compound, symmetry, case, theory, remark, result, experiment
β-silver gallium oxide, -, -, PBEsol+D3(BJ), -, theoretical minimum direct band gap 0.301 eV, band gap 2.2 eV (powder)
(11-20) YCuS2 surface, P3m1, d_slab = 3.9 Å, GW (G₀W₀@PBE), -, theoretical band gap 3.7 eV, -
ordered InP0.5As0.25Sb0.25, Pmm2, -, r2SCAN meta-GGA, -, cell length a 4.325 Å; cell parameter along the b axis 17.37 Å; lattice constant c 6.092 Å, -
D019 Ti3In, P63/mmc, "Mo substituting for Ti, 1 in 18", r²SCAN+SOC, -, density of states N(E) averaged over approximately E_F ± 0.4 eV 1.109 states/eV per atom, -
ScGa2F9, P-3m1, -, PET-MAD-S 1.6 (machine-learned potential), -, "modulus of rigidity (Hill average) 52.97 GPa; polycrystalline Young's modulus (Hill) 137.4 GPa; ω_max(Γ) of the simulation cell 692.6 cm^-1; Poisson's ratio (Voigt–Reuss–Hill average) 0.297; polycrystalline longitudinal sound velocity 7.302 km/s; speed of sound (shear waves, polycrystal) 3.923 km/s", -
Mn9Si2Ge, P-3m1, -, DFT (PBEsol), -, formation energy per atom -0.2 eV/atom, -
InAlO3, Cmc21, -, DFT-LDA, doubtful: it includes the strain energy of another functional's geometry, formation energy per atom -2.5 eV/atom, -
TaTiCo6, Pmm2, -, BEEF-vdW, -, magnetization M 0.7 μB/atom, -
Sr2AuCu, P21/m, "(100) surface, 11.5 Å film", r2SCAN meta-GGA, -, E_vac − E_F 2.9 eV, -
(1 1 0) MgAu2Bi surface, P4/mmm, d_slab = 9.7 Å, BEEF-vdW, -, E_vac − E_F 4.3 eV, -
Ag5Pb2O6, P-31m, "neutral silver monovacancy (6-fold site), 26-atom simulation cell, with respect to the elemental phases", DFT (PBEsol), -, defect formation energy 0.5 eV, -
NaGaSi, P63/mmc, "(11-20) surface, 8.2 Å film", r²SCAN+D3(BJ), -, E_vac − E_VBM 4.2 eV, -
η-AuSn4, Ccce, "(010) surface, 11.8 Å film", HSEsol, -, theoretical band gap 0.0 eV, -
YScAu2Ge2, P3m1, -, PET-MAD-S 1.6 (machine-learned potential), -, frequency of the lowest Γ-point optical mode (negative values denote imaginary frequencies) 70.42 cm^-1, -
Rb3TaS2Se2, Fmm2, -, MACE-MPA-0 (machine-learned potential), -, formation energy per atom -1.2 eV/atom, -
ZrAuGa, F-43m, -, N12, -, modulus of rigidity (Hill average) 49.04 GPa; polycrystalline Young's modulus (Hill) 130.1 GPa; elastic stiffness coefficient c11 172.8 GPa; elastic stiffness coefficient c12 101.2 GPa; elastic stiffness coefficient c44 60.56 GPa; Poisson's ratio (Voigt–Reuss–Hill average) 0.327, -